[DFT (PBEsol)] trigonal HfTi2W3N6 (P3m1), +2% biaxial strain in the (0001) plane: volume per atom = 10 Å³/atom
[DFT (r2SCAN)] monoclinic PtCo3GeSi3 (Pm), -1.2% biaxial strain in the (001) plane: volume per atom = 13 Å³/atom
[WC] AgFeMnO4 (Imma) (remark: not the ground state; doubtful: it includes the strain energy of another functional's geometry): E_form = -1.1 eV atom⁻¹
[DFT (PBEsol)] Bi2RuFeO6 (C2/m): DOS near EF (about ±0.2 eV) = 0.583 states/eV per atom, spin polarization ratio near the Fermi energy = -37.67 %, max. atomic spin moment ms = 3.133 μB
[DFT (r2SCAN)] tetragonal Hg5S4Te (I-4m2), +3% biaxial strain in the (100) plane: strain energy = 11.74 meV atom⁻¹, half-trace of the in-plane stress tensor (compression negative) = 2.306 GPa
[PET-OMat-S (machine-learned potential)] monoclinic SiVN2F2 (Pm): volume per atom = 14 Å³/atom
[DFT (PBEsol)] orthorhombic TaTi3Si4 (Pmmm), at 3 GPa: volume per atom = 14 Å³/atom
[DFT (PBEsol)] antifluorite Rh2As: DOS near EF (about ±0.2 eV) = 0.358 states/eV per atom, average band velocity magnitude at EF = 7.800 10⁵ m/s, G_VRH = 76.40 GPa, E_VRH = 204.7 GPa, second-order elastic constant C11 = 378.0 GPa, second-order elastic constant C12 = 130.8 GPa
[GW (G0W0@PBE)] trigonal Cu2GaAlO4 (P-3m1): calculated band gap Eg = 2.3 eV; vs observed: CuAl0.5Ga0.5O2 (alloy, R-3m): band gap 2.84 eV (optical absorption)
[DFT (r2SCAN)] cubic Te (Pm-3m), at 1.5 GPa: volume per atom = 32 Å³/atom; vs observed: Te (P3221) at ambient pressure: volume 33.77 Å³/atom (diffraction)
[DFT (PBE)] cubic FeCoPd2 (F-43m): net magnetization = 1.4 μ_B/atom
[PET-OMat-S (machine-learned potential)] tetragonal Mg2TiMnO6 (P4/mmm) (remark: not the ground state; without LO-TO splitting): top zone-centre optical mode = 780 1/cm
[DFT (PBEsol)] tetragonal SrCaZr2O6 (P4/mmm): calculated band gap Eg = 3.3 eV
[r²SCAN+rVV10] tetragonal BaCaCr2O6 (P4/mmm), no spin (remark: doubtful: it includes the strain energy of another functional's geometry): energy difference ΔE relative to the ferromagnetically initialised solution = 648.9 meV per Cr atom
[rev-vdW-DF2] monoclinic AgCuAl2 (P2/m): volume per atom = 15 Å³/atom
[PET-OMAD-S (machine-learned potential)] cubic Sc3BPb (Pm-3m): K0 = 80 GPa